Computed values

Formula  Symmetry  experiment  Functional  Average volume per atom [Å³ per atom]
MoIr  #123  MoIr (Pmma): volume 14.64 Å³/atom (diffraction)  r²SCAN  15
Sc8Ni5Si7  Amm2  -  GGA-PBE  16
CsMn2AsS  I4mm  -  GGA-PBE  25
Na<sub>4</sub>PtCrSe<sub>4</sub>  #4  -  GGA-PBE  24